DFT results

| crystal | symmetry | expt. | theory | average volume per atom [Å³ per atom] |
|---|---|---|---|---|
| MgZnO2 | Pmn21 | - | rigid-ion Morse (force field) | 11.8 |
| Ti2CoNiSi2 | Pmn21 | - | DFT (PBE) | 13.1 |
| Zn₂SnGeN₄ | Pc, no. 7 | - | PET-OMat-S (machine-learned potential) | 12.8 |
| BaPbZrSnO6 | Pmm2 | - | DFT-LDA | 13.9 |
| cubic ZrO₂ | Fm3̄m, no. 225 | volume = 10.99 Å³/atom (diffraction) | DFT (PBE) | 11.2 |
| tetradymite (Bi₂Te₂S) | - | volume = 32.48 Å³/atom (diffraction) | PBE+D3(BJ) | 30.5 |
| Ge₂SSe | Pmc2₁, no. 26 | - | rev-vdW-DF2 | 22.2 |
| Li3GaAl2O6 | C2/m | - | DFT (PBEsol) | 8.3 |